First-principles data

Calculations on Cu<sub>3</sub>AgZn<sub>2</sub>Si<sub>2</sub>Te<sub>8</sub> (space group C2, #5) with PET-OMAD-S (machine-learned potential) yield a heat of formation of -0.11 eV per atom.

Calculations on KLaI<sub>4</sub> (potassium lanthanum iodide) (space group P4/mmm, #123) with DFT-r2SCAN yield a single-crystal elastic constant C33 of 28.21 GPa, a single-crystal elastic constant C44 of 3.77 GPa, a VRH Poisson's ratio of 0.321, a v<sub>L</sub> (polycrystal) of 2.649 km s⁻¹, a S-wave velocity of the polycrystalline material of 1.361 km s⁻¹ and a θ<sub>D</sub>^el of 129.0 K.

Calculations on KPuCO5 (space group P63/mmc) with MACE-MPA-0 (machine-learned potential) yield an atomic volume of 15.5 A^3/atom. Experiment gives it a volume of 13.78 Å³/atom (diffraction).

Calculations on In<sub>5</sub>GaN<sub>3</sub>Sb<sub>3</sub> (space group P3m1, #156) with MACE-MPA-0 (machine-learned potential) (remark: without LO-TO splitting) yield a highest Γ-point phonon frequency of 606 1/cm.

Calculations on YInRu<sub>2</sub>O<sub>7</sub> (yttrium indium ruthenium oxide) (space group Imma, #74) with DFT-r2SCAN (remark: not the ground state) yield a v<sub>L</sub> (polycrystal) of 7.005 km s⁻¹, a S-wave velocity of the polycrystalline material of 3.676 km s⁻¹ and a θ<sub>D</sub>^el of 540.4 K.

Calculations on NbV2Si (space group Ama2) (-0.5% biaxial strain in the (100) plane) with DFT (LDA) yield an electronic DOS in a window of about ±0.2 eV centered on the Fermi energy of 1.301 states/eV per atom.

With DFT-HSE06, we obtain for D1a WNi<sub>4</sub> an electronic DOS in a window of about ±0.2 eV centered on the Fermi energy of 0.520 states/eV per atom.

Calculations on KTaO<sub>3</sub> (potassium tantalum oxide) (space group Pm-3m, #221) ((110) biaxial strain, ε = -1%) with DFT-HSE06 yield a calculated energy band gap of 3.51 eV. Experiment gives KTaO3 (Pm-3m) a band gap of 3.5 eV (n-type).

With DFT-PBEsol, we obtain for the Pd-Au-Ag-Sn compound Pd<sub>4</sub>AuAgSn<sub>4</sub> (space group Pm, #6) an electronic DOS in a window of about ±0.2 eV centered on the Fermi energy of 0.351 states/eV per atom, an arithmetic mean of the Voigt and Reuss shear moduli of 27.80 GPa, a modulus of elasticity (Hill average) of 77.44 GPa, a VRH Poisson's ratio of 0.393, a v<sub>L</sub> (polycrystal) of 3.875 km s⁻¹ and a S-wave velocity of the polycrystalline material of 1.628 km s⁻¹.

With DFT-r2SCAN, we obtain for C11b Cr<sub>2</sub>Al (space group I4/mmm, #139) an electronic DOS in a window of about ±0.2 eV centered on the Fermi energy of 0.781 states/eV per atom and a Fermi velocity averaged over the Fermi surface of 3.022 10⁵ m/s.

With HISS, we obtain for BaSrHfS4 (space group I4mm) a calculated energy band gap of 1.92 eV.

With LAK, we obtain for Sc<sub>3</sub>InO (scandium indium oxide) (space group Pm-3m, #221) (+1.5% uniaxial deformation along [111]) an atomic volume of 18.4 A^3/atom.

Calculations on Zr<sub>2</sub>SnSiO<sub>8</sub> (space group Imm2, #44) with SevenNet-0+D3(BJ) (machine-learned potential) (remark: without LO-TO splitting) yield a highest Γ-point phonon frequency of 811 1/cm.

With PET-OMat-S (machine-learned potential), we obtain for the Mg-Zn-Al compound Mg<sub>2</sub>ZnAl (space group P4mm, #99) a lowest zone-centre optic mode frequency (negative when imaginary) of 105.1 1/cm.

With DFT-HSE06, we obtain for AgAlTiTe4 (space group I-4) a calculated energy band gap of 1.40 eV.

Calculations on RbInAsH (space group P6<sub>3</sub>mc, #186) with MACE-MPA-0+D3(BJ) (machine-learned potential) yield an atomic volume of 26.0 A^3/atom.

With MACE-MPA-0 (machine-learned potential), we obtain for Pd6Cu (space group C2/m) an atomic volume of 15.1 A^3/atom.

With DFT-PBEsol, we obtain for the Au-Cu-In compound Au<sub>7</sub>Cu<sub>2</sub>In<sub>2</sub> (space group Immm, #71) ((001) biaxial strain, ε = +1.5%) an electronic DOS in a window of about ±0.4 eV centered on the Fermi energy of 0.318 states/eV per atom, a strain energy per atom of 3.260 meV per atom and an average in-plane normal stress (+ tensile, − compressive) of 2.006 GPa.

Calculations on the Mn-Ag compound MnAg<sub>2</sub> (space group Pnma, #62) with DFT-r2SCAN yield a calculated energy band gap of 0.00 eV.

With DFT-PBEsol, we obtain for LaSc<sub>3</sub>As<sub>4</sub> (lanthanum scandium arsenide) (space group Cmmm, #65) an atomic volume of 22.1 A^3/atom.

Calculations on Y10CdAg (space group Pmmm) with PET-MAD-S 1.6 (machine-learned potential) yield an atomic volume of 30.6 A^3/atom.

With HLE16, we obtain for Na<sub>4</sub>BaAs<sub>2</sub> (sodium barium arsenide) (space group R-3m, #166) ((10-10) biaxial strain, ε = +2%) a harmonic mean of the directional hole effective masses of 0.517 m0.

With DFT-PBEsol, we obtain for the Nb-Ir compound Nb<sub>5</sub>Ir<sub>7</sub> (space group Pmm2, #25) ((001) biaxial strain, ε = +3.6%) an electronic DOS in a window of about ±0.4 eV centered on the Fermi energy of 0.875 states/eV per atom, a strain energy per atom of 55.45 meV per atom and an average in-plane normal stress (+ tensile, − compressive) of 14.43 GPa.

With PET-OMat-S (machine-learned potential), we obtain for In<sub>2</sub>Ga<sub>3</sub>P<sub>4</sub>Sb (space group Cm, #8) (-2.4% uniaxial deformation along [010]) an atomic volume of 24.3 A^3/atom.

With PET-MAD-S 1.6+D3(BJ) (machine-learned potential), we obtain for BeCd<sub>3</sub>Zn<sub>6</sub>S<sub>10</sub> (beryllium cadmium zinc sulfide) (space group Pm, #6) an atomic volume of 20.3 A^3/atom.

With AM05, we obtain for the Sc-Rh-Au compound Sc<sub>5</sub>RhAu<sub>4</sub> (space group P4/mmm, #123) (remark: doubtful: it includes the strain energy of another functional's geometry) a heat of formation of -0.85 eV per atom.

With DFT-r2SCAN, we obtain for PbGe<sub>14</sub>Si (space group P3m1, #156) a heat of formation of 0.07 eV per atom.

Calculations on NbW3Se7Te (space group P3m1) with HSE06+D3(BJ) yield an electronic DOS in a window of about ±0.4 eV centered on the Fermi energy of 0.197 states/eV per atom.

Calculations on BaNaBiTe3 (space group P21/m) with PET-MAD-S 1.6 (machine-learned potential) yield a lowest zone-centre optic mode frequency (negative when imaginary) of 35.03 1/cm.

Calculations on MgCdS<sub>2</sub> (magnesium cadmium sulfide) (space group P3m1, #156) (in the MgZnS<sub>2</sub> lattice) with evGW0@r2SCAN yield a calculated energy band gap of 3.99 eV.

Calculations on Sc<sub>6</sub>HfZrO<sub>2</sub> (scandium hafnium zirconium oxide) (space group Cm, #8) with MACE-MPA-0 (machine-learned potential) yield a heat of formation of -1.23 eV per atom.

With PET-OMat-S (machine-learned potential), we obtain for CoPtNi<sub>2</sub>Si<sub>5</sub> (cobalt platinum nickel silicide) (space group P3m1, #156) a heat of formation of -0.37 eV per atom.